Simulation summary

Formula & Space group & Case & Theory & ρ(300 K) [μΩ-cm] & measured \\
\hline
tetragonal Ta4CoSi & I422 & - & r2SCAN & 78.5 & - \\
trigonal Au2Ga2Sn & P-3m1 & - & r2SCAN & 19.2 & - \\
Pt & Fm-3m & +3% uniaxial strain along [111], other dimensions held & r2SCAN & 13.0 & unstrained Pt (Fm-3m): resistivity = 10 μΩ cm (bulk) \\
monoclinic Ti2TaC2 & C2/c & - & PBEsol & 21.4 & - \\
tetragonal AuCu5Sn2 & I4/mmm & - & r2SCAN & 9.2 & - \\
orthorhombic Ta2Ti2CN & Imm2 & - & PBEsol & 51.7 & - \\
rhombohedral Zr2V3Ir & R-3m & - & r2SCAN & 19.4 & - \\
orthorhombic NbVWSi6 & Fmm2 & - & r2SCAN & 14.2 & - \\
TiHfCAs & P63mc & - & PBEsol & 44.6 & - \\
IrCu7 & P4/mmm & - & r2SCAN & 6.7 & - \\
trigonal AuAg4In & P3m1 & - & r2SCAN & 6.3 & - \\
orthorhombic TaZrMo2P4 & Amm2 & - & r2SCAN & 32.6 & - \\
hexagonal ScAg5 & P-62m & - & PBEsol & 15.1 & - \\
tetragonal Ti3InGa2 & P4/mmm & - & r2SCAN & 16.4 & - \\
cubic MgAuPtAl & F-43m & - & r2SCAN & 10.4 & - \\
PdCoO2 delafossite & - & at 5 GPa & r2SCAN & 4.2 & PdCoO2 (R-3m) at ambient pressure: resistivity = 3.65 μΩ cm (in the basal plane, 300 K, four top contacts) \\